{"compound": "intermetallic Ti4Mo2Tc3", "space_group": "No. 164", "method": "DFT-r2SCAN", "density [g/cc]": 8.28, "energy relative to competing phases [meV atom⁻¹]": -17, "cohesive energy of the solid [eV per atom]": 5.86, "total density of states (TDOS) at E_F [per eV per atom]": 0.70}
{"compound": "KIrTe2", "space_group": "R-3m", "method": "r2SCAN+rVV10", "magnetic moment [Bohr magnetons per atom]": 0.00}
{"compound": "CsLaTe2", "space_group": "C2/m", "method": "r2SCAN+rVV10", "density [g/cc]": 5.14, "energy relative to competing phases [meV atom⁻¹]": 38, "cohesive energy of the solid [eV per atom]": 4.22}
{"compound": "Sc3AlO6 (scandium aluminum oxide)", "space_group": "No. 206", "method": "DFT-HSE06", "E_form [eV per atom]": -3.53}
{"compound": "magnesium aluminate", "space_group": "No. 74", "method": "DFT-r2SCAN", "atomic volume [Å³/atom]": 9.4, "lab value": "MgAl2O4 (Fd-3m): volume = 9.42 Å³/atom (diffraction)"}
{"compound": "CsMnSe2 (cesium manganese selenide)", "space_group": "No. 15", "method": "r2SCAN+rVV10", "elongation of the equilibrium crystal habit": 2.87, "particle flatness (Wulff model)": 1.1, "relative area of the most exposed facet family in the Wulff construction [%]": 37, "weighted surface energy of the Wulff shape [J/m²]": 0.26, "ΔE_f (5 nm particle) [eV per atom]": -0.998, "sphericity of the equilibrium crystal shape": 0.80}
{"compound": "intermetallic ScMo3", "space_group": "No. 156", "method": "DFT-r2SCAN", "bulk elastic modulus [GPa]": 185}
{"compound": "Pd2Ta5Mo2N6 (palladium tantalum molybdenum nitride)", "space_group": "No. 160", "system": "spin-paired calculation", "method": "r2SCAN+rVV10", "density [g/cc]": 13.32, "cohesive energy of the solid [eV per atom]": 6.99, "total density of states (TDOS) at E_F [per eV per atom]": 0.518}
{"compound": "wurtzite indium arsenide", "system": "elements: metals", "method": "DFT-r2SCAN", "lowest antisite pair formation energy [eV]": 2.70}
{"compound": "intermetallic CoPd7", "space_group": "No. 139", "system": "(116) surface", "method": "RPBE", "work function Φ [eV]": 4.79}
{"compound": "Ca3CdO4 (calcium cadmium oxide)", "space_group": "No. 12", "method": "DFT-r2SCAN", "magnetic moment [Bohr magnetons per atom]": 0.00}
{"compound": "lithium gallium selenide", "space_group": "No. 19", "method": "r2SCAN+rVV10", "atomic volume [Å³/atom]": 23.6, "lab value": "LiGaSe2 (Pna21): volume = 22.98 Å³/atom (diffraction)"}
{"compound": "In4SbSe3", "space_group": "No. 139", "method": "r2SCAN+rVV10", "bulk elastic modulus [GPa]": 61}
{"compound": "Ti2Sr2As2OF2", "space_group": "No. 139", "method": "DFT-r2SCAN", "magnetic moment [Bohr magnetons per atom]": 0.00}
{"compound": "NbAs", "space_group": "P-6m2", "system": "(20-21) surface", "method": "DFT-r2SCAN", "specific surface energy [J/m²]": 2.00}
{"compound": "Ag3CrF6 (silver chromium fluoride)", "space_group": "No. 167", "method": "DFT-HSE06", "computed E_gap [eV]": 3.54}